Calculated properties

Formula & Space group & System & Theory & Average volume per atom [Å3/atom] & experiment \\
\hline
Sr$_{2}$PbSnO$_{6}$ & C2/m, monoclinic & - & DFT-PBE & 14.6 & - \\
SrPd2Si2 & I4/mmm & - & rev-vdW-DF2 & 18.6 & - \\
HfNb$_{2}$TiO$_{8}$ & Pm, monoclinic & - & PET-MAD-S 1.6 (machine-learned potential) & 11.7 & - \\
indium(III) nitride & F-43m, cubic & (001) in-plane biaxial strain of -2.4% & DFT-PBE & 16.0 & unstrained InN (P63mc): volume = 15.39 Å³/atom (diffraction) \\
D019 Zr$_{3}$Al & - & - & PET-OMAD-S (machine-learned potential) & 20.4 & Zr3Al (Pm-3m): volume = 21.18 Å³/atom (diffraction) \\
Ga$_{2}$TeSe & Fmmm, orthorhombic & (001) in-plane biaxial strain of -0.5% & PET-OMAD-S (machine-learned potential) & 24.2 & - \\
ZrSn$_{3}$Te$_{8}$ & R-3m, rhombohedral & - & DFT (LDA) & 30.9 & - \\
α-Si3N4 & P31c & -3% uniaxial strain along [1-100] & DFT-PBEsol & 10.4 & unstrained Si3N4 (P31c): volume = 10.49 Å³/atom (diffraction) \\